Computed values

With r2SCAN meta-GGA, we obtain for Te at the Se position (next to 2 Mo and 1 Sn) in a sheet of SnMoSe4 (1 in 24) a cell length a of 3.459 Å, a unit-cell parameter b of 6.608 Å, an out-of-plane distance between the outermost atoms of 3.599 Å, a doped-site bond distance d_avg, averaged over the 3 nearest neighbours of 2.837 Å and a change in the in-plane area per atom of 0.657 %.
Calculations on Ba2CuO3 (Immm) with r2SCAN meta-GGA yield a cell length a of 3.801 Å, a unit-cell parameter b of 4.118 Å and a unit cell dimension c of 13.05 Å.
Calculations on FeCo2Pt (P4mm, no. 99) with GGA-PBEsol yield a cell length a of 2.622 Å, a unit cell dimension c of 6.960 Å, a volumetric mass density of 12.79 g/cm^3, a mean nearest-neighbor separation of 2.477 Å and a shortest interatomic distance d_min of 2.397 Å.
With r2SCAN meta-GGA, we obtain for ScHf3Ir12 (P4/mmm, no. 123) a cell length a of 3.938 Å and a unit cell dimension c of 15.73 Å.
With r2SCAN meta-GGA, we obtain for Cd at the Ca position (site 2 of 3) in SrCa6Mg2 (P4/mmm, no. 123) (1 in 24) a cell length a of 5.232 Å, a unit cell dimension c of 13.18 Å, a doped-site bond distance d_avg, averaged over the 12 nearest neighbours of 3.751 Å and a relative change in volume per atom of -2.354 %.
Calculations on Ti6Sn2O (P-3m1, no. 164) with r2SCAN meta-GGA yield a cell length a of 5.914 Å, a unit cell dimension c of 4.765 Å, a volumetric mass density of 6.219 g/cm^3, a mean nearest-neighbor separation of 2.281 Å and a shortest interatomic distance d_min of 2.097 Å.
With r2SCAN meta-GGA, we obtain for Hg2Zn3Se3Te2 (R3m, no. 160) a cell length a of 4.263 Å, a unit cell dimension c of 52.74 Å, a volumetric mass density of 6.540 g/cm^3, a mean nearest-neighbor separation of 2.572 Å and a shortest interatomic distance d_min of 2.446 Å.
Calculations on Se substituting for As (next to 3 Al and 1 In) in InAl2As3 (Cmc21) (5.56% Se) with r2SCAN meta-GGA yield a cell length a of 12.37 Å, a unit-cell parameter b of 7.125 Å, a unit cell dimension c of 6.727 Å, a doped-site bond distance d_avg, averaged over the 4 nearest neighbours of 2.601 Å and a relative change in volume per atom of 0.661 %.
Calculations on ZnTa2O6 (Imm2, no. 44) with r2SCAN meta-GGA yield a cell length a of 5.625 Å, a unit-cell parameter b of 7.484 Å and a unit cell dimension c of 5.152 Å.
With r2SCAN meta-GGA, we obtain for TiNb2AlC3 (R3m) a cell length a of 3.132 Å and a unit cell dimension c of 29.40 Å.
With r2SCAN meta-GGA, we obtain for BaPd2Sb2 (P4/nmm) a cell length a of 4.773 Å, a unit cell dimension c of 10.78 Å, a volumetric mass density of 8.030 g/cm^3, a mean nearest-neighbor separation of 2.893 Å and a shortest interatomic distance d_min of 2.726 Å.
Calculations on Sr3Sc2Cu2O5Se2 (I4/mmm, no. 139) with r2SCAN meta-GGA yield a cell length a of 4.100 Å and a unit cell dimension c of 26.68 Å.
Calculations on SrPbCdO2Cl2 (Cm) with HSE06 hybrid DFT yield a cell length a of 12.28 Å, a unit-cell parameter b of 3.904 Å and a unit cell dimension c of 7.535 Å.
Experiment gives Ba2CePtO6 (Fm-3m) a = 8.409 Å (diffraction). With r2SCAN meta-GGA, we obtain for Ba2CePtO6 (Fm-3m, no. 225) a cell length a of 8.437 Å.
With r2SCAN meta-GGA, we obtain for Hf3TaAl2C2 (P3m1) a cell length a of 3.207 Å and a unit cell dimension c of 14.26 Å.
With HSE06 hybrid DFT, we obtain for Sn at the Si position in high-temperature BaSiO3 (1 in 8) a cell length a of 4.564 Å, a unit-cell parameter b of 5.714 Å, a unit cell dimension c of 12.67 Å, a doped-site bond distance d_avg, averaged over the 4 nearest neighbours of 1.950 Å and a relative change in volume per atom of 2.103 %.